Calculated properties

Ta3Ag2 (I4/mmm, #139) | DFT (r2SCAN) | cell volume per atom: 17.6 Å³ per atom
SnSe (P21/m, #11), -1% uniaxial deformation along [100] | rVV10 (remark: doubtful) | average electron effective mass: 0.21 m₀
Sc4AsTeSe3 (P-1), P-1 order with 39% unlike pairs | r2SCAN+SOC (remark: doubtful: it includes the strain energy of another functional's geometry) | ΔE_f: -1.71 eV/atom
PbCoS2 (P4/nmm, #129) | hybrid DFT (HSE06) | largest on-site spin moment: 0.995 μ_B
LiS (P63/mmc, #194) | PBEsol+D3(BJ) | modulus of rigidity (Hill average): 24.82 GPa | VRH-averaged elastic modulus E: 63.03 GPa | single-crystal elastic constant C11: 81.19 GPa | single-crystal elastic constant C12: 42.22 GPa | single-crystal elastic constant C13: 9.62 GPa
BaTeF6 (C2/m, #12) | HSE12 | calculated bandgap energy: 6.03 eV
MoMnFeAl (F-43m) | r2SCAN+SOC | electronic DOS in a window of about ±0.2 eV centered on the Fermi energy: 0.269 states/eV per atom
TiFe4Ir (F-43m), +2.4% uniaxial strain along [001] | DFT (r2SCAN) (remark: doubtful) | calculated bandgap energy: 0.00 eV
C2N2Te2Se (Pnma), at 1 GPa | PBE0-1/3 | calculated bandgap energy: 3.13 eV
La2Hf2SiO9 (C2/m, #12), fixed La2Ti2SiO9 cell | GW (G₀W₀@r2SCAN) | calculated min. direct gap: 6.084 eV
Fe3Si (Fm-3m, #225), alternating spin-up and spin-down (110) planes | MS1 | electronic DOS in a window of about ±0.4 eV centered on the Fermi energy: 0.791 states/eV per atom | largest on-site spin moment: 2.146 μ_B | total energy with respect to the ferromagnetically initialised solution: 40.11 meV per Fe atom [measured: Fe3Si (DO3 ordered, Fm-3m): ordered moment = 1.35 μB (for Fe, polarized neutron diffraction)]
C7H8S (P21), +2.4% biaxial strain in the (010) plane | r2SCAN+D3(BJ) | cell volume per atom: 10.4 Å³ per atom
GeBi2Se4 (R-3m), -1.6% biaxial strain in the (0001) plane | OFR2 | electronic DOS in a window of about ±0.2 eV centered on the Fermi energy: 0.455 states/eV per atom
CaC2-type BaO2 | DFT (r2SCAN) | modulus of rigidity (Hill average): 40.20 GPa | VRH-averaged elastic modulus E: 102.8 GPa | single-crystal elastic constant C11: 138.1 GPa | single-crystal elastic constant C12: 69.95 GPa | single-crystal elastic constant C13: 35.49 GPa
RbYbSe2 (R-3m, #166) | DFT (r2SCAN) (remark: 4f levels left out) | calculated min. direct gap: 3.236 eV
Rh2CoPtAl4 (R-3m), +1% biaxial strain in the (0001) plane | PBEsol+DMFT | largest screened d-shell local moment in the paramagnetic phase: 0.613 μ_B | maximum equal-time d-shell moment: 1.418 μ_B | quasiparticle mass renormalization: 1.654
C3H6N8O (P21/c, #14), at a pressure of 1 GPa | r2SCAN+D3(BJ) | longest N–X distance (X = first-shell neighbor): 1.385 Å | volumetric change: -4.758 %
La2MnPt3As4 (P-4m2, #115), spin-restricted | SCAN+rVV10 | calculated bandgap energy: 0.00 eV
AuSnSb (F-43m, #216) | DFT (PBEsol) (remark: without LO-TO splitting) | maximum zone-center phonon frequency (no LO-TO splitting): 101 cm-1
ordered Cs0.5Na0.5ZnP (P4mm, #99) | hybrid DFT (HSE06) | crystallographic density D_x: 3.898 g/cm^3 | average nearest-neighbour interatomic distance: 2.742 Å | lattice parameter a: 4.129 Å | c lattice constant: 8.710 Å | average nearest-neighbor distance at the 4-coordinate Zn site: 2.517 Å
CoNiB2 (Amm2, #38) | DFT (PBEsol) | cell volume per atom: 7.7 Å³ per atom
ordered SnZn0.5Cd0.5Te2 (P3m1, #156) | sX-LDA | calculated min. direct gap: 0.507 eV
CoNi2Cu2 (P-3m1, #164) | MACE-MPA-0 (machine-learned potential) | ΔE_f: 0.00 eV/atom
As2SO2 (C2, #5), biaxial ε_∥ = +3%, (001) plane | HSE06+BSE | ground-state direct-exciton binding energy: 0.771 eV | excitation energy of the lowest-lying bright excitonic state: 3.207 eV | refractive index at 589 nm including excitonic effects: 2.397
Ta4SiC2P (P-6m2, #187) | RPA@r2SCAN | ΔE_f: -0.72 eV/atom
Ta2Ge (I4/mcm, #140) | BEEF-vdW | electronic DOS in a window of about ±0.2 eV centered on the Fermi energy: 0.593 states/eV per atom
Ba4Pd4Li3AuZn4 (R3m, #160) | hybrid DFT (HSE06) | electronic DOS in a window of about ±0.4 eV centered on the Fermi energy: 0.425 states/eV per atom
ordered Ta0.8Nb0.2C (I4/m, #87) | DFT (PBEsol) | electronic DOS in a window of about ±0.2 eV centered on the Fermi energy: 0.320 states/eV per atom
Hf4AuC2As (P-6m2) | vdW-DF-cx | electronic DOS in a window of about ±0.2 eV centered on the Fermi energy: 0.444 states/eV per atom
AgC4N3 (Ima2, #46), at a pressure of 6 GPa | SevenNet-l3i5+D3(BJ) (machine-learned potential) | cell volume per atom: 12.5 Å³ per atom
NbPdAg (I4mm, #107) | DFT (r2SCAN) | ΔE_f: 0.01 eV/atom
MnB2 (P6/mmm, #191) | hybrid DFT (HSE06) | electronic DOS in a window of about ±0.4 eV centered on the Fermi energy: 0.060 states/eV per atom | largest on-site spin moment: 3.343 μ_B [measured: ordered moment = 2.6 μB (for Mn, 77 K)]